First-principles data

Crystal & Space group & System & Functional & Average volume per atom [Å3/atom] & measured \\
\hline
O2Te & C2 & under biaxial strain of +1.5% in the (100) plane & r2SCAN+SOC & 16.2 & unstrained O2Te (P41212): volume 14.66 Å³/atom (diffraction) \\